Simulation summary

Task: estimate the SCAN0 result for MgHfN2 (R-3m) (at a pressure of 2.5 GPa).
Answer: atomic volume 11 Å^3/atom

Task: estimate the r2SCANh result for BeHg3S2Se2 (Fmm2) (-2% (001) biaxial strain).
Answer: atomic volume 24 Å^3/atom

Q: What does r2SCAN+D3(BJ) give for Ga2Ge2O7 (Fd-3m)?
A: The atomic volume is 9 Å^3/atom.

Task: estimate the r2SCAN+rVV10 result for MgSi5 (P-6m2).
Answer: atomic volume 15 Å^3/atom

Task: estimate the r²SCAN result for Mn2C (Pnnm).
Answer: atomic volume 11 Å^3/atom

Task: estimate the HSE06 result for Zr2TaC2N (I4/mmm).
Answer: atomic volume 12 Å^3/atom

Task: estimate the LDA result for CdAs2 (I4_122) (at a pressure of 1.5 GPa).
Answer: atomic volume 23 Å^3/atom

Q: What does r²SCAN give for CaAg5Mg (I-4m2)?
A: The atomic volume is 20 Å^3/atom.

Q: What does PBEsol give for In2GaNSb2 (P-4m2)?
A: The atomic volume is 25 Å^3/atom.

Task: estimate the r²SCAN result for CsAlSi (P6_3/mmc).
Answer: atomic volume 33 Å^3/atom

Task: estimate the HSE06+D3(BJ) result for ZrNb2WS8 (P3m1).
Answer: atomic volume 19 Å^3/atom

Q: What does SevenNet-l3i5+D3(BJ) (machine-learned potential) give for K2In2As2O (C2/m)?
A: The atomic volume is 25 Å^3/atom.

Q: What does LDA give for Zr3S2Se4 (R3) (at 1.5 GPa)?
A: The atomic volume is 22 Å^3/atom.

Task: estimate the r²SCAN result for CsAgSe (P6_3/mmc).
Answer: atomic volume 33 Å^3/atom

Q: What does PBEsol give for SrSeO4 (I4_1/a) (-1.5% (001) biaxial strain)?
A: The atomic volume is 14 Å^3/atom.
As measured, unstrained SrSeO4 (P21/c) has a volume of 14.52 Å³/atom (diffraction).

Q: What does BEEF-vdW give for Pb3Ge5 (Pmm2)?
A: The atomic volume is 32 Å^3/atom.